DFT results

We ran GGA-PBEsol on Be$_{2}$Zn$_{3}$CdSe$_{2}$Te$_{4}$ in C2, No. 5 (-1% axial strain in the [100] direction) and found that its V/N is 24.8 Å3/atom.
We ran HSE06 on NaLi3Cu4S4 in C2/m and found that its V/N is 15.6 Å3/atom.
When In$_{2}$NAs in Pmc2$_{1}$, No. 26 is calculated with GGA-PBEsol, the V/N is 21.0 Å3/atom.
When cubic perovskite strontium ferrate(IV) (+3% (110) biaxial strain) is calculated with SOGGA, the V/N is 11.3 Å3/atom.
When Li$_{2}$NbSbO$_{6}$ in R-3, No. 148 is calculated with r2SCANh, the V/N is 10.4 Å3/atom.
We ran r²SCAN on HfZr3Mo6Cr2 in R3m and found that its V/N is 17.4 Å3/atom.
When Ge$_{3}$SnSeTe$_{3}$ in P4/mmm, No. 123 is calculated with HSE06, the V/N is 27.0 Å3/atom.
When NbSnPtS$_{6}$ in P3m1, No. 156 is calculated with r2SCAN+D3(BJ), the V/N is 20.4 Å3/atom.
When NiPtGe in F-43m, No. 216 is calculated with LDA, the V/N is 14.5 Å3/atom.
We ran SevenNet-0 (machine-learned potential) on ZrInSn in Cmcm, No. 63 and found that its V/N is 23.1 Å3/atom.
When Li$_{2}$Hg$_{2}$TeSe in C2/m, No. 12 is calculated with HSE06, the V/N is 27.0 Å3/atom.
We ran r²SCAN on RbTlIn$_{2}$Cl$_{4}$ in P2/m, No. 10 (+3.6% (010) biaxial strain) and found that its V/N is 34.7 Å3/atom.
We ran HSE06 on Cd$_{2}$Zn$_{3}$Se$_{3}$Te$_{2}$ in R3m, No. 160 (-0.5% (11-20) biaxial strain) and found that its V/N is 27.6 Å3/atom.
When Ba2As in Fm-3m is calculated with HSE06, the V/N is 39.9 Å3/atom. In experiments on Ba2As (I4/mmm), the volume is 38.07 Å³/atom (diffraction).
We ran AM05 on α-tungstic oxide in P4/nmm, No. 129 and found that its V/N is 14.0 Å3/atom. As measured, WO3 (P4/nmm) has a volume of 13.83 Å³/atom (diffraction).
We ran PET-MAD-S 1.6 (machine-learned potential) on HgZnS$_{2}$ in Pna2$_{1}$, No. 33 (-1% (001) biaxial strain) and found that its V/N is 22.3 Å3/atom.
When IrCuZnGa in I-4m2, No. 119 is calculated with LDA, the V/N is 12.8 Å3/atom.
We ran PBEsol+D3 on In$_{2}$Al$_{2}$N$_{3}$As in Cmm2, No. 35 (pressure: 3 GPa) and found that its V/N is 14.8 Å3/atom.
We ran MACE-MPA-0 (machine-learned potential) on Mo$_{2}$Co$_{3}$Pt in P-6m2, No. 187 and found that its V/N is 13.2 Å3/atom.
We ran PBEsol+D3(BJ) on CdZnSSe in Pmm2 and found that its V/N is 22.7 Å3/atom.
We ran vdW-DF3-opt1 on SiP in Cm and found that its V/N is 20.2 Å3/atom. Measurements on SiP (Cmc21) find a volume of 20.64 Å³/atom (293 K, diffraction).
We ran GGA-PBEsol on Rh$_{2}$Ni$_{2}$Mg$_{3}$In in Fmmm, No. 69 (+3% (100) biaxial strain) and found that its V/N is 14.9 Å3/atom.
We ran PET-OMAD-S (machine-learned potential) on Si$_{4}$C$_{3}$Ge in P-43m, No. 215 (pressure: 1.5 GPa) and found that its V/N is 12.5 Å3/atom.
We ran GGA-PBEsol on LaCoAs in I4$_{1}$md, No. 109 and found that its V/N is 19.6 Å3/atom.